Simulation summary

- YBaCuFeO5 (space group P4mm), +2% uniaxial strain along [001], other dimensions held: DFT-PBEsol (remark: not the ground state; without LO-TO splitting) highest-frequency Γ mode without LO–TO splitting 587 cm^-1; vs measured: unstrained YBaCuFeO5 (alloy, P4/mmm): highest zone-centre phonon = 675 cm⁻¹ (300 K, Raman)
- tetragonal CaMnRhP<sub>2</sub> (space group I-4m2, no. 119), +1% [100] uniaxial strain, lateral dimensions fixed: DFT-PBEsol (remark: without LO-TO splitting) highest-frequency Γ mode without LO–TO splitting 393 cm^-1
- cubic NbCo<sub>2</sub>Zn (space group Fm-3m, no. 225), +2.4% isotropic strain within the (001) plane: DFT-PBEsol (remark: without LO-TO splitting) highest-frequency Γ mode without LO–TO splitting 238 cm^-1
- orthorhombic InGa<sub>2</sub>Al<sub>2</sub>P<sub>5</sub> (space group Imm2, no. 44): PET-MAD-S 1.6 (machine-learned potential) (remark: without LO-TO splitting) highest-frequency Γ mode without LO–TO splitting 455 cm^-1
- trigonal Pb<sub>2</sub>GeSn (space group P3m1, no. 156), -1.6% isotropic strain within the (0001) plane: PET-OMat-S (machine-learned potential) (remark: without LO-TO splitting) highest-frequency Γ mode without LO–TO splitting 168 cm^-1
- rhombohedral Pb<sub>2</sub>Cd<sub>2</sub>S<sub>3</sub>Se (space group R-3m, no. 166), +2.4% shear, axes [1-100] and [0001]: DFT-PBEsol (remark: without LO-TO splitting) highest-frequency Γ mode without LO–TO splitting 244 cm^-1
- N2SeS2O2 (space group C2/c), at 0.5 GPa: r2SCAN+D3(BJ) (remark: without LO-TO splitting) highest-frequency Γ mode without LO–TO splitting 1212 cm^-1
- tetragonal Y<sub>3</sub>NbRu<sub>4</sub> (space group P4/mmm, no. 123): DFT-PBEsol (remark: without LO-TO splitting) highest-frequency Γ mode without LO–TO splitting 258 cm^-1
- cubic PtRh<sub>3</sub> (space group Pm-3m, no. 221): DFT-PBEsol (remark: without LO-TO splitting) highest-frequency Γ mode without LO–TO splitting 234 cm^-1
- tetragonal WMoSn (space group I4/mmm, no. 139), under 1.5 GPa pressure: SevenNet-0 (machine-learned potential) (remark: doubtful: it relaxed to a cell whose proportions differ from the given one's by over 8%; without LO-TO splitting) highest-frequency Γ mode without LO–TO splitting 176 cm^-1
- tetragonal NaMgAsO<sub>4</sub> (space group I-4, no. 82), under 20 GPa pressure: DFT-PBEsol (remark: without LO-TO splitting) highest-frequency Γ mode without LO–TO splitting 867 cm^-1
- rhombohedral InB<sub>4</sub>N<sub>4</sub>P (space group R3m, no. 160): DFT-PBEsol (remark: without LO-TO splitting) highest-frequency Γ mode without LO–TO splitting 1265 cm^-1
- tetragonal ZrNbSn (space group I4/mmm, no. 139): DFT-HSE06 (remark: without LO-TO splitting) highest-frequency Γ mode without LO–TO splitting 242 cm^-1
- monoclinic NaGaSTe (space group Cc, no. 9), at the lattice parameters of AgGaSTe: DFT-HSE06 (remark: without LO-TO splitting) highest-frequency Γ mode without LO–TO splitting 365 cm^-1
- RbScO2 (space group P63/mmc), at 6 GPa: BEEF-vdW (remark: without LO-TO splitting) highest-frequency Γ mode without LO–TO splitting 597 cm^-1
- CsAcSeTe (space group R3m), -2.4% uniaxial strain along [0001], other dimensions held: DFT-HSE06 (remark: without LO-TO splitting) highest-frequency Γ mode without LO–TO splitting 131 cm^-1